Calculated properties

Formula; Space group; System; Method; Result; experiment
HfAs2O7; P21; -; DFT-r2SCAN; calculated band gap 4.9 eV; -
Rb₅CuPu₆Cl₃₆; P3; -; r2SCAN+U; "ρ 3.37 g/cm3; energy relative to competing phases 77 meV/atom"; -
NbBO₄; I4₁/amd; ion: H, by: interstitial, directions: 3; a search for hops corrected in HSE06 (with a learned potential, which alone relaxed some or all structures); HSE06-calculated migration energy E_m for 3D diffusion of H_i 0.93 eV; -
BaLaScOsSiO3; P4/nmm; -; DFT-r2SCAN; calculated band gap 0.0 eV; -
pyrochlore In₂Ge₂O₇; -; -; DFT-r2SCAN; mean atomic volume 10 Å^3/atom; In2Ge2O7 (C2/m): volume 12.54 Å³/atom (diffraction)
Zr4O; R-3; -; DFT-r2SCAN; total magnetic moment per atom 0.0 μ_B/atom; -
Ag3SbTe4; C2/m; (11-1) surface; r2SCAN+rVV10; workfunction 4.9 eV; -
BaMgTe₂; R3̄m; -; DD-r2SCANH with spin-orbit coupling; difference between the lowest direct and fundamental band gaps (E_dir − E_g) in DD-r2SCANH 0.64 eV; -